DFT results

Q: What does DFT-PBEsol give for the Co-In compound CoIn8 [P-62m] (+1.5% equibiaxial strain in (0001)) (remark: doubtful)?
A: The total energy per atom referenced to zero strain is 2.338 meV atom⁻¹.

Q: What does DFT-PBEsol give for FeCuGa2 [P4/mmm] (+1.2% uniaxial strain along [001])?
A: The V/N is 12 Å³ per atom.

Q: What does PET-OMat-S (machine-learned potential) give for Zr3Cr2C2N3 [I4mm]?
A: The E_form is -0.9 eV per atom.

Task: estimate the MACE-MPA-0 (machine-learned potential) result for Ti5Ta4Cu [P4/mmm].
Answer: elastic constant C44 43.43 GPa and Poisson's ratio (Hill) 0.442

Task: estimate the hybrid DFT (HSE06) result for Ca2H3Br [P-3m1].
Answer: calculated band-gap energy 2.6 eV

Q: What does DFT-PBEsol give for vanadium niobium tantalum oxide (VNbTaO6) [P42nm] ((001)-layered antiferromagnetic order)?
A: The net spin moment is 0.0 Bohr magnetons per atom.

Task: estimate the WC result for the Y-Ag-Zn compound Y4Ag3Zn [P4/mmm] (+2% equibiaxial strain in (001)).
Answer: electronic density of states near the Fermi level (within about 0.2 eV) 0.728 states/eV per atom

Task: estimate the rev-vdW-DF2 result for Sn2ZrSeTe5 [P3m1].
Answer: calculated band-gap energy 0.0 eV

Q: What does GFN1-xTB (tight binding) give for niobium selenide (Nb3Se4) [P63/m]?
A: The elastic constant C33 is 88.51 GPa, the elastic constant C44 is 41.25 GPa, the Poisson's ratio (Hill) is 0.219, the polycrystalline longitudinal sound velocity is 3.440 km s⁻¹, the transverse wave speed cT in a polycrystalline solid is 2.063 km s⁻¹ and the Debye temperature (elastic) is 248.8 K.

Q: What does hybrid DFT (HSE06) give for the Sc-Fe-In compound Sc3FeIn [Pm-3m]?
A: The electronic density of states near the Fermi level (within about 0.2 eV) is 0.623 states/eV per atom.

Task: estimate the SevenNet-l3i5 (machine-learned potential) result for Mn2SeTe [Pmmn] (remark: not the ground state).
Answer: G_VRH 28.80 GPa, E_VRH 70.81 GPa, Poisson's ratio (Hill) 0.229, polycrystalline longitudinal sound velocity 3.705 km s⁻¹, transverse wave speed cT in a polycrystalline solid 2.196 km s⁻¹ and Debye temperature (elastic) 258.4 K

Task: estimate the DFT-PBEsol result for SrIr2P2 [I4/mmm] (+3% uniaxial strain along [110], other dimensions held).
Answer: electronic density of states near the Fermi level (within about 0.2 eV) 0.412 states/eV per atom, total energy per atom referenced to zero strain 14.73 meV atom⁻¹ and applied uniaxial stress (σ > 0 for tension) 8.114 GPa

Q: What does hybrid DFT (HSE06) give for strontium nickel tin germanide (SrNiSn2Ge) [I4mm]?
A: The V/N is 22 Å³ per atom.

Q: What does DFT (r2SCAN) give for yttrium platinum aluminum germanide (YPtAlGe) [Cmcm] (-3% equibiaxial strain in (001))?
A: The a-axis length is 3.921 angstrom, the unit-cell parameter b is 17.63 angstrom, the cell parameter along the c axis is 4.360 angstrom, the ρ_calc is 8.452 g/cm³, the mean NN distance is 2.590 angstrom and the min. Ge–1NN distance is 2.410 angstrom.

Q: What does DFT-PBEsol give for KBiZr2O6 [R3]?
A: The elastic constant C33 is 163.0 GPa, the elastic constant C44 is 62.67 GPa, the Poisson's ratio (Hill) is 0.261, the polycrystalline longitudinal sound velocity is 5.636 km s⁻¹, the transverse wave speed cT in a polycrystalline solid is 3.206 km s⁻¹ and the Debye temperature (elastic) is 439.1 K.

Task: estimate the DFT (r2SCAN) result for HfRuGe [P-6m2] (on the lattice of NbRuGe).
Answer: elastic constant C13 152.1 GPa, elastic constant C33 358.9 GPa, elastic constant C44 45.19 GPa, Poisson's ratio (Hill) 0.373, polycrystalline longitudinal sound velocity 5.167 km s⁻¹ and transverse wave speed cT in a polycrystalline solid 2.323 km s⁻¹

Q: What does DFT-PBEsol give for the Pu-In compound PuIn2 [Fd-3m]?
A: The net spin moment is 2.0 Bohr magnetons per atom.

Q: What does DFT-PBEsol give for vanadium niobium oxide (VNbO4) [Cmmm]?
A: The E_form is -2.6 eV per atom.

Task: estimate the r2SCAN-L result for the Ni-Ag-Cu-In compound Ni3AgCu4In4 [P3m1].
Answer: calculated band-gap energy 0.0 eV

Task: estimate the DFT (r2SCAN) result for Sr2ZrNbO6 [C2/m].
Answer: calculated band-gap energy 0.0 eV

Q: What does BEEF-vdW give for ordered VMn2Ge0.5Si0.5 [P4/mmm]?
A: The electronic density of states near the Fermi level (within about 0.2 eV) is 0.926 states/eV per atom.

Task: estimate the DFT (r2SCAN) result for ordered Mg0.5Zn0.5O [Cm] ((001) plane strained biaxially by +1.6%, remaining dimensions unchanged).
Answer: electron effective mass m* 0.29 mₑ

Task: estimate the OFR2 result for MnPd2Sn [Fm-3m].
Answer: net spin moment 1.1 Bohr magnetons per atom
Measurements on it find a saturation moment per atom of 1.058 μB (saturation magnetisation).

Q: What does DFT (r2SCAN) give for Mn5Fe [Cmmm] (remark: doubtful: the run may have ended in a false, metastable or unconverged electronic or spin state)?
A: The spin polarisation in the vicinity of the Fermi level is -45.83 %, the G_VRH is 49.81 GPa, the E_VRH is 125.3 GPa and the largest on-site spin moment is 3.864 Bohr magnetons.